Calculated properties

[PBEsol+D3] ordered In₀.₂Al₀.₈N in I4̄, no. 82, (100) slab, thickness t = 10.6 Å: ionization potential = 5.81 eV
[r²SCAN+D3(BJ)] ordered Sn₀.₄Ge₀.₃Si₀.₃ in Imm2, no. 44, As_Sn center (site 2 of 4), doped with 25% arsenic: near-Fermi-level density of states (DOS, window half-width ≈ 0.4 eV) = 0.203 states/eV per atom
[SevenNet-0 (machine-learned potential)] Mg₄Pt₂InAl in P6̄m2, no. 187 (remark: without LO-TO splitting): highest optical phonon frequency at Γ = 288 cm-1
[DFT-HSE06] lanthanum(III) tungstate in C2/c, no. 15, Pt_W center (4-fold site), 1-in-6 replacement: calculated largest energy gap near the Fermi level = 1.947 eV, calculated HOMO-LUMO gap = 1.947 eV
[DFT (LDA)] BaPt₃ in R3̄m, no. 166, (101̄0) slab, thickness t = 5.2 Å: E_vac − E_F = 3.23 eV
[DFT (LDA)] MgY₂Au in P4/mmm, no. 123, (110) slab, thickness t = 12.9 Å (remark: doubtful: it includes the strain energy of another functional's geometry): surface energy σ = 1.13 J/m2
[DFT-r2SCAN] Y4Si3 in I-43d: lattice parameter along the a axis = 8.796 angstrom
[DFT-PBEsol] In₂AlNAs₂ in I4̄m2, no. 119: bulk modulus K = 79 GPa
[rev-vdW-DF2] Ba₃Ga₂ in C2/c, no. 15, (110) slab, thickness t = 18.4 Å: E_vac − E_F = 2.34 eV
[PBEsol+DMFT] Fe3As in P63/mmc, (10-10) surface, 13.0 Å film: maximum long-time d-shell magnetic moment in the paramagnetic phase = 2.217 Bohr magnetons, maximum short-time (τ = 0) d-shell moment = 2.550 Bohr magnetons
[DFT-r2SCAN] NaCoF3 in Pnma (remark: not the ground state): largest atomic spin magnetic moment = 2.703 Bohr magnetons [observed: ordered moment = 2.89 μB (for Co, 4 K, powder neutron diffraction)]
[DFT-PBEsol] Y₄Zr₄Bi₃Sb in Amm2, no. 38: E_form = -0.71 eV atom⁻¹